{"compound": "Y15MoPt16P16", "space_group": "Fmm2", "method": "DFT (r2SCAN)", "average volume per atom [Å³ per atom]": 19}
{"compound": "NbGe", "space_group": "P213", "method": "DFT-PBEsol", "average volume per atom [Å³ per atom]": 17}
{"compound": "Na3In2Sb3", "space_group": "P21/m", "system": "no spin", "method": "r2SCAN+rVV10", "average volume per atom [Å³ per atom]": 30}
{"compound": "Zr2CuSb3", "space_group": "P-4m2", "method": "DFT-PBEsol", "average volume per atom [Å³ per atom]": 21, "experimental value": "volume = 22.51 Å³/atom (diffraction)"}